Simulation summary

## Bi2 Ge1 Sb2 Te7 (P-3m1), under biaxial strain of +3% in the (0001) plane, other dimensions fixed
HSE06@PBE results
remark: doubtful: the step to a band edge, which was taken from another method's bands, may not hold here
theoretical band gap: 0.5 eV

## titanium mononitride (Fm-3m), keeping the ZrN lattice
GGA-PBE results
bulk modulus: 82 GPa
measured: unstrained TiN (rock-salt, Fm-3m): bulk modulus = 318 GPa

## Pb6 S5 Se1 (P-3m1), +4.5% (0001) biaxial strain
revPBE results
remark: doubtful: the gap is so narrow that the bands may be inverted
electron effective mass: 0.18 electron masses

## ordered AlSb0.25P0.75 (P-43m)
GGA-PBE results
formation energy: -0.5 eV per atom

## Ti2C (Fd-3m)
LAK results
theoretical band gap: 0.0 eV

## La6 Mg1 Si1 (P4/mmm)
PET-OMAD-S (machine-learned potential) results
lowest optical phonon at the zone centre (negative if imaginary): 27.38 cm⁻¹

## Co4 Ni1 Si10 (C2/m)
MACE-MPA-0 (machine-learned potential) results
lowest optical phonon at the zone centre (negative if imaginary): 119.0 cm⁻¹

## ordered Cd0.5Mg0.5S (P3m1)
GGA-PBEsol results
remark: without LO-TO splitting
highest zone-center phonon: 328 cm⁻¹

## Cr1 Mn1 O6 Ti2 (R3)
MACE-MPA-0 (machine-learned potential) results
volume: 11 Å³ per atom

## ordered PbS0.5Se0.5 (R-3m)
DFT-LDA results
remark: doubtful: it includes the strain energy of another functional's geometry
formation energy: -0.6 eV per atom

## B2 N1 P1 (R3m)
PET-MAD-S 1.6 (machine-learned potential) results
formation energy: -0.3 eV per atom

## Al1 In2 N4 Y1 (P3m1)
PET-MAD-S 1.6 (machine-learned potential) results
shear modulus (Hill average): 46.74 GPa
Young's modulus (Hill average): 126.1 GPa
elastic constant C11: 211.3 GPa
elastic constant C12: 97.92 GPa
elastic constant C13: 100.5 GPa
elastic constant C33: 229.3 GPa

## Hg3S2Te (P3m1)
SevenNet-0 (machine-learned potential) results
lowest optical phonon at the zone centre (negative if imaginary): 17.83 cm⁻¹

## CdGa2Se4 (Fmm2)
GGA-PBEsol results
density: 5.380 g/cm³
mean distance to the nearest neighbour: 2.465 Å
measured: CdGa2Se4 (defect chalcopyrite, I-4): density = 5.32 g/cm³

## zinc-blende ZnS (F-43m), +1.5% uniaxial strain along [111]
MACE-MPA-0 (machine-learned potential) results
volume: 20 Å³ per atom
measured: unstrained ZnS (F-43m): volume = 20.51 Å³/atom (diffraction)

## Ge2SSe, sheet
GGA-PBE results
theoretical band gap: 1.4 eV

## cadmium(II) fluoride, two-dimensional structure, both in-plane lattice constants changed by +1%
DFT-LDA results
ionization energy: 8.8 eV

## gallium(III) antimonide (I-4m2), uniaxial [110] strain of -2.25%
PET-MAD-S 1.6 (machine-learned potential) results
volume: 23 Å³ per atom

## Hf2 K1 La1 O6 (Fm-3m), at p = 12 GPa
r²SCAN results
lattice constant a: 8.059 Å
density: 8.006 g/cm³
mean distance to the nearest neighbour: 2.182 Å
shortest distance from O to its first shell of neighbours: 2.015 Å
longest distance from O to its first shell of neighbours: 2.015 Å
change in volume: -5.706 %

## Ca2 O6 Sc1 Ta1 (I4/m)
RPBE results
remark: doubtful: it includes the strain energy of another functional's geometry
formation energy: -3.2 eV per atom

## tetragonal strontium titanium oxide (I4/mcm), -1% (001) biaxial strain
GGA-PBE results
lowest optical phonon at the zone centre (negative if imaginary): -149.6 cm⁻¹

## CrAu7 (Fm-3m)
PET-OMat-S (machine-learned potential) results
shear modulus (Hill average): 19.55 GPa
Young's modulus (Hill average): 54.48 GPa
elastic constant C11: 100.1 GPa
elastic constant C12: 77.52 GPa
elastic constant C44: 28.25 GPa
Poisson's ratio (Hill average): 0.393

## Al2 Ba1 Hf1 O6 (Imm2)
DFT-LDA results
electron effective mass: 1.35 electron masses

## Co1 Mg1 O2 (P4/mmm)
GGA-PBEsol results
formation energy: -1.5 eV per atom

## NaMgAs (P4/nmm), +0.75% uniaxial strain along [001]
GLLB-SC results
theoretical band gap: 2.6 eV

## As2 Ga4 N1 P1 (Pmm2)
r²SCAN+rVV10 results
theoretical band gap: 0.0 eV

## Nd1 O3 Ru1 (Pm-3m)
GGA-PBE results
magnetic moment: 0.4 μB per atom

## S1 Se1 Ti1 (P3m1)
DFT-LDA results
volume: 19 Å³ per atom

## BN (P63/mmc), +3.6% biaxial strain in the (0001) plane
GW (G0W0 from PBEsol) results
theoretical band gap: 4.8 eV
measured: unstrained BN (hexagonal, P63/mmc): band gap = 5.8 eV (direct)

## Ta2O5 (Cmmm)
SCAN results
hole mass (harmonic mean over directions): 2.198 m_e

## vanadium(IV) oxide(R), ferromagnetic
PW91 results
magnetic moment: 0.3 μB per atom

## Co1 S6 Sr2 W1 (Fm-3m), at p = 2 GPa
rVV10 results
theoretical band gap: 0.0 eV